DFT results

| crystal | space group | system | experimental value | functional | remark | computed band gap [eV] |
|---|---|---|---|---|---|---|
| PbSnS2 | C2/m | (010) surface, 12.3 Å film | bulk PbSnS2 (Pnma): optical gap 1.05 eV | HISS+SOC | doubtful: the cells may differ in a second way, such as a distortion that only some of them made, so their differences needn't come from the stated change | 1.34 |
| La2SbO2 | I4/mmm | - | La2SbO2 (anti-ThCr2Si2 type tetragonal, I4/mmm): band gap 0.17 eV (film, optical absorption) | PBEsol | - | 0.00 |
| Pt3In | I4/mmm | (100) surface, 8.1 Å film | bulk Pt3In (Cu3Au type, Pm-3m): band gap 0 eV (a metal, no gap) | LDA | - | 0.00 |
| HfRhPtIn(100) surface | I-4m2 | 8.4 Å film | - | HSE06 | - | 0.00 |
| Ga2Te4S | C2/m | - | - | LDA | doubtful: the gap is so narrow that the bands may be crossed or inverted | 0.09 |
| lithium superoxide(001) surface | Pa-3 | 7.2 Å film | - | HSE06 | - | 0.00 |
| CsKS(100) surface | P4/nmm | 7.6 Å film | - | r2SCAN+D3(BJ) | - | 1.96 |
| Cr5Al | P4/mmm | - | - | PBEsol+DMFT | - | 0.00 |
| Ta2Se3 | P21/m | - | - | LDA | - | 0.00 |
| ZnCd5SnO8 | Immm | - | - | TASK | - | 1.29 |
| Mg2Cd2ZnS5(100) surface | Imm2 | 8.0 Å film | - | PBEsol | - | 2.24 |
| Ti2RuSi2(100) surface | P4/mbm | 12.3 Å film | - | PBEsol | - | 0.00 |
| Mg3PdGa2Al3 | P-62m | (10-10) surface, 5.9 Å film | - | rev-vdW-DF2 | - | 0.00 |
| Sc5RuAu4 | P4/mmm | - | - | HSE06 | - | 0.00 |
| Zr3NbS8 | R-3m | 2D sheet, 1 layer | - | HSE06 | - | 0.00 |
| ScIn3AlN5 | Imm2 | - | - | HSE06 | - | 1.54 |
| LaCuAuGe2(100) surface | I-4m2 | 8.5 Å film | - | r2SCAN+rVV10+SOC | - | 0.00 |
| BPSe4(100) surface | I-4 | 5.6 Å film | - | PBEsol | - | 1.36 |
| Sc4Ag2InAl | R-3m | - | - | r2SCAN+D3(BJ)-ATM | - | 0.00 |
| HfTiSi(001) surface | P4/nmm | 14.5 Å film | - | HSE06 | - | 0.00 |
| Sc4RhGa3(110) surface | P4/mmm | 9.3 Å film | - | HSE06 | - | 0.00 |
| Co4Al3Ga5 | P-43m | - | - | PBEsol+DMFT | - | 0.00 |
| AgCu2Al | P4mm | - | - | r2SCAN+D3(BJ)+SOC | - | 0.00 |
| Ag2CuInS4(100) surface | I-4 | 5.6 Å film | - | HSEsol | - | 1.67 |